Mg<sub>5</sub>Se<sub>4</sub>Te in I4/mmm; GGA-PBEsol; volume 21.4 Å³ per atom
HfNiSi3 in P2/m; GGA-PBEsol; volume 14.6 Å³ per atom
ilmenite CdTiO3 in R-3, at 6 GPa; HSEsol; calculated band gap 4.65 eV [experimental value: CdTiO3 (R-3): band gap = 3.98 eV (film, 125.07 nm, UV-Vis transmission)]
trigonal LiTlTiF6 in P312, No. 149, under biaxial strain of +1.5% in the (0001) plane; DD-r²SCANH; calculated band gap 7.42 eV
HfZrTi<sub>2</sub>N<sub>4</sub> in R3m; GGA-PBEsol; density of states within about 0.2 eV of the Fermi level 0.337 states/eV per atom
CaYPd4Si2P2 in P4mm, +3% uniaxial strain along [110]; HSE; calculated band gap 0.00 eV
Sr2PtCu in P63/mmc, +1.5% biaxial strain in the (0001) plane; r²SCAN+SOC; volume 32.9 Å³ per atom
HoTeH in P-6m2; r²SCAN (remark: not the ground state); volume 19.5 Å³ per atom
MnFeGe in Pmmn, 8 GPa; r²SCAN; calculated band gap 0.00 eV
Ag8In3Bi in R3m; r²SCAN; formation energy 0.04 eV per atom
U<sub>2</sub>NiCdSn<sub>2</sub> in P-6m2; r²SCAN; net magnetic moment 1.06 μB per atom
MnPd<sub>2</sub>Sn in Fm-3m; AM05; net magnetic moment 1.04 μB per atom [experimental value: net moment = 1.06 μB/atom]
CdGa<sub>2</sub> in I4/mmm, in the unit cell of InGa<sub>2</sub>; r²SCAN; mean distance to the nearest neighbour 2.933 Å; mean distance from the Cd site to its 14 nearest neighbours 3.239 Å
V4InAlC2 in P-6m2; PET-OMat-S (machine-learned potential); shear modulus (Hill average) 111.0 GPa; Young's modulus (Hill average) 267.5 GPa; elastic constant C11 291.6 GPa; elastic constant C12 66.76 GPa; elastic constant C13 91.16 GPa; elastic constant C33 277.2 GPa
Ti<sub>3</sub>Ag<sub>3</sub>Au in Amm2; GGA-PBEsol; calculated band gap 0.00 eV
CoPt in P4/mmm, on the lattice of RuPt; GGA-PBEsol (remark: without LO-TO splitting); highest zone-center phonon frequency 160 cm⁻¹
Sc2PdGa2 in P4/mbm; GGA-PBEsol (remark: without LO-TO splitting); highest zone-center phonon frequency 297 cm⁻¹
AuPd<sub>4</sub>Sb in R-3m; optB88-vdW; density of states within about 0.2 eV of the Fermi level 0.400 states/eV per atom
La<sub>3</sub>RhTe<sub>2</sub> in I4/mmm; r²SCAN; density of states within about 0.2 eV of the Fermi level 0.700 states/eV per atom
GeSiCSn in I212121, +2% uniaxial strain along [010], other dimensions held; HSEsol; calculated smallest direct gap 1.392 eV
Ga8P7As in Fmm2; r²SCAN; formation energy -0.51 eV per atom
TaRh<sub>2</sub>B<sub>4</sub> in Immm, in the unit cell of TaCo<sub>2</sub>B<sub>4</sub>; r²SCAN; mean distance to the nearest neighbour 1.935 Å; mean distance from the Rh site to its 7 nearest neighbours 2.178 Å
ZnAt2 in I-42d; HSE; calculated band gap 2.85 eV
LaCuGe in P-6m2, biaxial ε<sub>∥</sub> = +1.5%, (0001) plane; PBEsol+SOC; density of states within about 0.2 eV of the Fermi level 0.639 states/eV per atom; mean Fermi velocity 2.806 10⁵ m/s; energy relative to the unstrained cell 5.498 meV/atom; mean in-plane stress, positive in tension 2.703 GPa
Cu2MnSiSSe3 in Cm, on the lattice of Cu2CdSiSSe3; r²SCAN; elastic Debye temperature 289.5 K
Hf<sub>3</sub>Ta<sub>2</sub>N<sub>5</sub> in C2/m; LDA; density of states within about 0.2 eV of the Fermi level 0.298 states/eV per atom
C<sub>4</sub>H<sub>5</sub>N<sub>3</sub>O<sub>2</sub> in P1, under uniaxial strain of +3% in the [100] direction, other dimensions fixed; HSE06+D3 (remark: doubtful); mean electron effective mass 2.76 electron masses
Bi<sub>3</sub>AsS<sub>3</sub> in P2<sub>1</sub>/m; r²SCAN; volume 28.1 Å³ per atom
Ag<sub>5</sub>Al<sub>4</sub> in Immm, biaxial ε<sub>∥</sub> = -1.2%, (010) plane; PET-OMAD-S (machine-learned potential); energy relative to the unstrained cell 1.219 meV/atom; mean in-plane stress, positive in tension -1.206 GPa
Al<sub>2</sub>B<sub>2</sub>NAs<sub>3</sub> in Amm2; r²SCAN; density 4.235 g/cm³; mean distance to the nearest neighbour 1.992 Å; lattice constant a 3.448 Å; lattice constant b 7.000 Å; lattice constant c 10.21 Å; mean distance from the Al site to its first shell of neighbours 1.908 Å
HfZr<sub>3</sub>STe<sub>7</sub> in P3m1, 1.5 GPa; r²SCAN+rVV10; density of states within about 0.4 eV of the Fermi level 0.274 states/eV per atom
Pd<sub>2</sub>TeSeO<sub>6</sub> in Cm; mBEEF; hole mass (harmonic mean over directions) 2.343 m_e